orthorhombic LiSrAs [Pnma, #62]
functional: r²SCAN
volume: 23.2 Å³ per atom
observed: volume 23.13 Å³/atom (295 K, diffraction)

CuHgAuSnTe4 [I-4]
functional: r2SCAN+rVV10
net moment: 0.00 μB per atom